At the HSE06 level, a Ge_As center in AsCo2Sc5 (space group Fmmm, No. 69) (sublattice concentration 1/4) shows a density of states within about 0.4 eV of the Fermi energy of 0.690 states/eV per atom. At the Stillinger-Weber (force field) level, ordered Cd0.2Zn0.8S0.4Se0.6 (space group R3m, No. 160) shows a bulk modulus K of 71 GPa. At the r2SCAN+SOC level, a Hf_Nb center in GaNb2Zn3 (space group R-3m, No. 166) (sublattice concentration 1/8) shows a density of states within about 0.4 eV of the Fermi energy of 0.432 states/eV per atom. According to rVV10, a P_S center (site 1 of 4) in S8Sn3Ta (space group P2/m, No. 10) (sublattice concentration 1/16) has an energy of substitution of 2.0 eV. At the HSE06 level, a neutral Li_i center in F6GaNiTl (space group P312, No. 149) (supercell size: 27 atoms, reference: pure elements) (remark: doubtful: it includes the strain energy of another functional's geometry) shows a formation energy of 0.0 eV. According to vdW-DF3-opt2, the (110) BPSi2 surface (space group I-42d, No. 122) (12.3 Å thick) (remark: doubtful: it includes the strain energy of another functional's geometry) has a surface energy of 2.0 J/m2. At the r²SCAN level, the (010) Mo3Si4Zr2 surface (space group P21/c, No. 14) (10.1 Å thick) shows a density of states within about 0.2 eV of the Fermi energy of 0.535 states/eV per atom. At the r²SCAN level, Au2Ho (space group I4/mmm, No. 139) shows a V/N of 21 A^3/atom. Experiment gives it a volume of 20.15 Å³/atom (diffraction). At the HSE06 level, the (010) surface of Mg3Zn3S5Se (space group Cm) (17.7 Å film) shows a CBM depth below vacuum of 3.1 eV. According to r²SCAN, a neutral Nb-on-Zr antisite in ZrNb2N3 (space group R32) (48-atom cell, from the pure elements) has a formation energy of 1.1 eV. According to MACE-MPA-0 (machine-learned potential), a neutral V_Pt center in PtS4Ti (space group P-3m1, No. 164) (supercell size: 24 atoms, reference: pure elements) (remark: doubtful: it includes the strain energy of another functional's geometry) has a formation energy of 3.4 eV. According to r2SCAN+rVV10, Co3Si (space group P63/mmc) has a density of states within about 0.4 eV of the Fermi energy of 1.042 states/eV per atom. At the r²SCAN level, a neutral In_Se center (site 2 of 3) in a sheet of ordered InTe0.25Se0.375S0.375 (supercell of 32 atoms) (remark: doubtful) shows a net spin magnetic moment per cell of 0.333 μ_B and a largest single-site spin moment (m_max) of 0.030 μ_B. At the rVV10 level, CoFePt6 (space group Fm-3m, No. 225) (remark: doubtful: it includes the strain energy of another functional's geometry) shows a formation energy from the elements of -0.1 eV/atom. At the HSE06 level, the (111) BiCs2F6 surface (space group Fm-3m, No. 225) (16.1 Å thick) (remark: doubtful: it includes the strain energy of another functional's geometry) shows a surface energy of 0.0 J/m2. According to r²SCAN, the (001) ordered Mg0.5Zn0.5O surface (space group I41/amd, No. 141) (4.3 Å thick) has a surface energy of 0.9 J/m2. According to r²SCAN, the (101) AuBaSc surface (space group P4/nmm, No. 129) (12.1 Å thick) has a theoretical bandgap of 0.0 eV. According to PBEsol, CdO3Zn2 (space group Cmc21, No. 36) has a V/N of 13 A^3/atom. At the MS-B86bl level, an Ir_Pt center in CoCu2Pt (space group P4mm, No. 99) (sublattice concentration 1/8) shows a density of states within about 0.4 eV of the Fermi energy of 0.621 states/eV per atom, a spin polarization P close to the Fermi level of -27.21 %, a net spin magnetic moment per cell of 16.23 μ_B and a largest single-site spin moment (m_max) of 1.923 μ_B. According to r²SCAN, Hf3Ti2W (space group Cmmm, No. 65) has a formation energy from the elements of 0.1 eV/atom. At the SCAN+rVV10 level, COTi2 (space group I41/amd, No. 141) (remark: doubtful: it includes the strain energy of another functional's geometry) shows a formation energy from the elements of -2.0 eV/atom. According to HSEsol, a (010)-oriented film of Ba2InPPb (film thickness ~10 Å, plane indexed on the ordered lattice, Al replacing the outermost In atoms) has a theoretical bandgap of 0.5 eV. According to HSE06, the (11-20) LiO2Ta surface (space group P63/mmc, No. 194) (4.3 Å thick) has a CBM depth below vacuum of 2.9 eV. At the PBEsol level, the (001) surface of NiCu (space group C2/m) (17.0 Å film) (remark: doubtful) shows a net magnetization of 0.1 μ_B/atom.